DFT results

Task: estimate the WC result for Pb2AlNbO6 [P4/mmm] (uniaxial strain ∥ [110]: +2%).
Answer: computed band gap 0.87 eV

Q: What does B3LYP give for Y2VPO8 [I-4m2] (under biaxial strain of -1% in the (001) plane)?
A: The computed band gap is 4.87 eV.

Experiment gives PdS2 (Pbca) a = 5.46, b = 5.541, c = 7.531 Å (powder, on the paper's own axes) and a density of 4.71 g/cm³ (orthorhombic).
Task: estimate the PBE+D3(BJ) result for palladium disulfide (PdS2) [Pbca].
Answer: lattice constant a 5.536 Å, lattice constant b 5.595 Å, lattice constant c 7.020 Å, density 5.210 g/cm³, mean distance to the nearest neighbour 2.173 Å and shortest distance from Pd to another atom 2.345 Å

Q: What does PBEsol give for Ag6ScAl5O12 [P-31m]?
A: The density is 6.210 g/cm³, the mean distance to the nearest neighbour is 1.969 Å, the lattice constant a is 5.080 Å, the lattice constant c is 12.20 Å and the mean distance from the Sc site to its 6 nearest neighbours is 2.080 Å.